DFT results

* Ga2AlN3 (space group P3m1), C substituting for N (next to 4 Ga), under +4.5% of biaxial strain in the (0001) plane ({111} on the underlying cubic axes), 1 in 12: PBEsol (remark: doubtful: the moment doesn't fit the electron count, so bands are partly filled on this k-mesh) net spin moment of the cell 0.541 μB, largest spin moment on one atom 0.121 μB
* ordered In₁.₅Ga₀.₅O₃ (space group No. 146), Zn_In defect (site 1 of 3), 1 in every 12 substituted: PBEsol (remark: doubtful) net spin moment of the cell 1 μB
* alpha-quartz germanium dioxide: r2SCAN (remark: doubtful: it includes the strain energy of another functional's geometry) energy of formation -1.72 eV per atom [experiment: formation enthalpy -557.82 kJ/mol (hexagonal, 298 K)]
* TiMoS3Se (space group P3m1), neutral Ti vacancy, 24-atom cell, from the pure elements: PET-OMAD-S (machine-learned potential) (remark: doubtful: it includes the strain energy of another functional's geometry) defect formation energy 4.99 eV
* nickel dioxide (space group No. 87), (110) surface, 6.7 Å thick film: PBEsol work function 7.40 eV
* As1 Be1 Li1 (space group No. 129): MACE-MPA-0 (machine-learned potential) volume 14.4 Å³ per atom [experiment: volume 14.57 Å³/atom (diffraction)]
* AlBN2 (space group Cm), neutral O interstitial, 32-atom cell, from the pure elements: rev-vdW-DF2 defect formation energy -0.06 eV
* Cd1 I1 Sb3 Zn1 (space group No. 9): LDA lowest optical phonon at the zone centre (negative if imaginary) 31.63 cm⁻¹
* Cd1 Se1 Te2 Zn2 (space group No. 156): PET-MAD-S 1.6 (machine-learned potential) shear modulus (Hill average) 19.75 GPa, Young's modulus (Hill average) 51.74 GPa, elastic constant C11 72.87 GPa, elastic constant C12 28.78 GPa, elastic constant C13 29.60 GPa, elastic constant C33 87.89 GPa
* ordered MnGa₀.₅Al₀.₅ (space group No. 47), (110) surface, 13.0 Å thick film: PBEsol largest spin moment on one atom 2.964 μB
* Ge1 H1 Sn1, ultrathin sheet, F substituted for the outermost H atoms: PBE+SOC ionization potential 6.73 eV
* Al2 In1 N3 (space group No. 8): PET-OMAD-S (machine-learned potential) volume 12.0 Å³ per atom